Simulation summary

## Y4SnPTe2 in Imma, no. 74
r2SCAN meta-GGA results
Debye temperature derived from elastic moduli: 298.5 K

## Bi3AsS3 in P21/m, no. 11
r2SCAN meta-GGA results
Debye temperature derived from elastic moduli: 158.1 K

## Mo3B4 in Immm, no. 71
HSE06 hybrid DFT results
Debye temperature derived from elastic moduli: 775.3 K

## zinc(II) selenide in R3m, no. 160
optB88-vdW results
Debye temperature derived from elastic moduli: 261.2 K
observed: ZnSe (F-43m): Debye temperature 273 K (from elastic constants, from measured elastic constants)

## VIr3 in I4/mmm, no. 139
r2SCAN meta-GGA results
Debye temperature derived from elastic moduli: 457.2 K

## PuSe in Pm-3m
r2SCAN meta-GGA results
Debye temperature derived from elastic moduli: 211.9 K

## AgPbSeF in P4/nmm, no. 129
vdW-DF3-opt1 results
Debye temperature derived from elastic moduli: 207.3 K

## Li4SnS4 in I-42m
WC results
Debye temperature derived from elastic moduli: 240.7 K

## Rb2PdF3Cl in Amm2, no. 38, in the K2PdF3Cl lattice
DFT (PBEsol) results
Debye temperature derived from elastic moduli: 226.3 K

## RuSi2 in P4/mmm, no. 123
DFT-LDA results
Debye temperature derived from elastic moduli: 565.0 K

## MnCu3 in Pm-3m, no. 221
DFT (PBEsol) results
remark: not the ground state
Debye temperature derived from elastic moduli: 368.9 K

## Al2WO6 in P-31m, no. 162
DFT (PBEsol) results
Debye temperature derived from elastic moduli: 800.6 K

## Ca4As2BrI in R-3m, no. 166
DFT (PBEsol) results
Debye temperature derived from elastic moduli: 255.5 K

## BAl3Sb2As2 in Cmm2
PET-OMat-S (machine-learned potential) results
Debye temperature derived from elastic moduli: 341.1 K

## CdPb2SnS4 in C2/m, no. 12, in the MgPb2SnS4 lattice
r2SCAN meta-GGA results
Debye temperature derived from elastic moduli: 236.0 K

## KHg2F5 in Immm
DFT (PBEsol) results
Debye temperature derived from elastic moduli: 203.2 K